rSCAN gives ThHfPd6 in P63/mmc a DOS within ~0.4 eV of E$_{F}$ of 0.220 states/eV per atom.
r2SCAN+D3(BJ) gives a 2D sheet of ordered GaTe$_{0.5}$Se$_{0.5}$ in Cm (2-layer) (remark: doubtful) an ionisation energy of 5.3 eV.
PET-OMat-S+D3(BJ) (machine-learned potential) predicts that Ga4TeSe2S in P3m1 has a bulk modulus K of 30 GPa.
DFT-LDA predicts that the Mn$_\text{Si}$ defect (next to 2 Ge and 2 Si) in ordered Si$_{0.5}$Ge$_{0.25}$Sn$_{0.25}$ in Pmm2 (1/16 substitution) (remark: doubtful: the moment doesn't fit the electron count, so bands are partly filled on this k-mesh) has a net spin magnetization integrated over the cell of 3.269 Bohr magnetons and a highest spin magnetic moment among all atomic sites of 3.651 Bohr magnetons.
PET-OMat-S (machine-learned potential) gives the I$_\text{S}$ defect in MoS$_{2}$Se$_{2}$V in P$\bar{6}$m2 (1/8 substitution) (remark: doubtful: it includes the strain energy of another functional's geometry) an energy of substitution of 0.3 eV.
optB88-vdW gives a sheet of BiSbTe3 in R-3m (1 layer) an ionisation energy of 5.3 eV.
r2SCAN meta-GGA gives AlBN$_{2}$ (11$\bar{2}$0) in P3m1 (7.1 Å thick) an ionisation energy of 5.1 eV.
DFT (PBEsol) gives a 2D sheet of ordered W$_{0.5}$Mo$_{0.5}$Se$_{2}$ in Pmma (2-layer) an EA of 4.0 eV.
rev-vdW-DF2 gives a 2D sheet of boron nitride in P$\bar{6}$m2 (5-layer) an EA of 1.6 eV. In experiments on BN (cubic, F-43m), the electron affinity is -0.3 eV.
SevenNet-0 (machine-learned potential) predicts that CdO$_{3}$Zn$_{2}$ (0 1 0) in Imm2 (20.4 Å thick) has a surface energy σ of 0.8 J/m².
DFT-LDA gives CdMgTe2 in P3m1 a computed direct gap E$_{g}$,dir of 1.377 eV.
DFT (PBEsol) predicts that AlCoCu (1 1 0) in F$\bar{4}$3m (5.9 Å thick) (remark: doubtful) has a work function φ of 4.2 eV.
r2SCAN meta-GGA gives Zn substituting for Al (next to 9 Al and 3 Co) in MoCoAl10 in R-3 (10% Zn) a DOS within ~0.4 eV of E$_{F}$ of 0.325 states/eV per atom.
DFT-LDA predicts that Se$_{4}$SnTi in C2/m has a DOS within ~0.2 eV of E$_{F}$ of 0.369 states/eV per atom.
DFT-LDA gives the V$_\text{Ga}^{×}$ defect (site 1 of 2) in AlGa$_{5}$N$_{6}$ in P31m (36-atom supercell, elemental reference states) (remark: doubtful: it includes the strain energy of another functional's geometry) a formation enthalpy of 8.3 eV.
AM05 predicts that B5P3As2 in Imm2 has a formation energy of -0.2 eV atom⁻¹.
r2SCAN meta-GGA gives As$_{5}$Ga$_{4}$In$_{2}$P in Cm a reciprocal of the direction-averaged inverse hole effective mass of 0.103 m_e and an enthalpy of mixing ΔH$_{mix}$ from the Cm end members InGa$_{2}$P$_{3}$ and InGa$_{2}$As$_{3}$ of 2.382 meV atom⁻¹.
DFT (PBEsol) gives tin (0001) in P6$_{3}$/mmc (H-passivated thin film, t = 3.8 Å) an EA of 4.3 eV.
DFT-LDA predicts that TiW$_{2}$ (0001) in P$\bar{3}$m1 (13.7 Å thick) has a DOS within ~0.2 eV of E$_{F}$ of 0.967 states/eV per atom.
rev-vdW-DF2 predicts that the (110) surface of zinc-blende GaSb in F-43m (8.8 Å film) has a computed direct gap E$_{g}$,dir of 0.786 eV. As measured, bulk GaSb (sphalerite, F-43m) has a band gap of 0.7 eV.
r2SCAN meta-GGA predicts that ThSc3 in Pm-3m (remark: doubtful) has a DOS within ~0.4 eV of E$_{F}$ of 1.392 states/eV per atom and an enthalpy of mixing ΔH$_{mix}$ with respect to pure Fm$\bar{3}$m thorium and Fm$\bar{3}$m scandium of -21.66 meV atom⁻¹.
DFT (PBE) gives iron in I4/mmm an a-axis length of 2.418 Å and a c of 3.683 Å.
HSE06 hybrid DFT predicts that silicon-XII (11$\bar{2}$0) (H-passivated thin film, t = 11.7 Å) has a computed electronic band gap of 1.2 eV. In experiments on bulk Si (diamond cubic, Fd-3m), the band gap is 1.1 eV.
DFT (PBE) predicts that yttrium monotelluride (11$\bar{2}$0) in P6$_{3}$/mmc (10.6 Å thick) has an average distance from each atom to its closest neighbor of 3.016 Å, a height difference between the highest and lowest nuclei in the film of 8.781 Å and a shortest nearest-neighbor distance of 2.950 Å.